DFT results

## WC-type vanadium(III) nitride in P-6m2, +1% uniaxial deformation along [1-100]
GFN1-xTB (tight binding) results
energy relative to the unstrained cell: 0.967 meV/atom
uniaxial stress, positive in tension: 2.809 GPa

## Chevrel-phase Mo6CoSe8
DFT (PBE) results
density: 6.994 g/cm³
mean distance to the nearest neighbour: 2.518 Å
lattice constant a: 9.695 Å
lattice constant c: 11.08 Å
mean distance from the Co site to its 2 nearest neighbours: 2.379 Å

## Tl3Cl2Br in P-6m2
DFT (PBEsol) results
electron effective mass: 0.25 electron masses

## BaSiSO6 in F-43m
DFT (PBE) results
remark: without LO-TO splitting
highest zone-center phonon: 587 cm⁻¹

## V3CrO8 in C2/m, +3% isotropic strain within the (100) plane
PET-OMat-S (machine-learned potential) results
volume: 10.5 Å³ per atom

## delafossite CuTaN2 in R-3m, +1.6% biaxial strain in the (10-10) plane
PET-OMAD-S (machine-learned potential) results
volume: 12.5 Å³ per atom
lab value: unstrained CuTaN2 (R-3m): volume = 12.38 Å³/atom (293 K, diffraction)

## SiC5 in P3m1
GW (G0W0 from PBE) results
calculated band gap: 2.38 eV

## ordered W0.5Mo0.5SSe in P-6m2
PBE+D3(BJ) results
hole mass (harmonic mean over directions): 0.761 m_e
shear modulus (Hill average): 45.41 GPa
Young's modulus (Hill average): 108.9 GPa
elastic constant C11: 218.6 GPa
elastic constant C12: 46.29 GPa